{"formula": "tetragonal SrAg2Se2", "sg": "I4/mmm, no. 139", "xc": "DFT (PBEsol)", "remark": "without LO-TO splitting", "highest zone-center phonon [cm⁻¹]": 169}
{"formula": "rock-salt gallium(II) telluride", "sg": "Fm-3m, no. 225", "case": "(001)-plane biaxial strain: +2.25%, cell clamped out of plane", "measured": "unstrained GaTe (C2/m): highest zone-centre phonon = 284 cm⁻¹ (Raman scattering)", "xc": "optB88-vdW", "remark": "without LO-TO splitting", "highest zone-center phonon [cm⁻¹]": 81}
{"formula": "monoclinic Pt2AgAu", "sg": "P2/m, no. 10", "xc": "r2SCAN meta-GGA", "remark": "without LO-TO splitting", "highest zone-center phonon [cm⁻¹]": 196}
{"formula": "CuScSe2", "sg": "I-42d", "xc": "DFT-LDA", "remark": "without LO-TO splitting", "highest zone-center phonon [cm⁻¹]": 298}
{"formula": "NaSnAlF6", "sg": "P1", "xc": "DFT (PBEsol)", "remark": "without LO-TO splitting", "highest zone-center phonon [cm⁻¹]": 590}
{"formula": "tetragonal Ba2HfS2Se2", "sg": "I4/mmm, no. 139", "case": "(001)-plane biaxial strain: +2.4%, cell clamped out of plane", "xc": "rVV10+SOC", "remark": "without LO-TO splitting", "highest zone-center phonon [cm⁻¹]": 290}
{"formula": "trigonal SrMgRh2Ge2", "sg": "P-3m1, no. 164", "xc": "DFT (PBEsol)", "remark": "without LO-TO splitting", "highest zone-center phonon [cm⁻¹]": 330}
{"formula": "Be2HgZnSe4", "sg": "Cm", "xc": "HSE06 hybrid DFT", "remark": "without LO-TO splitting", "highest zone-center phonon [cm⁻¹]": 520}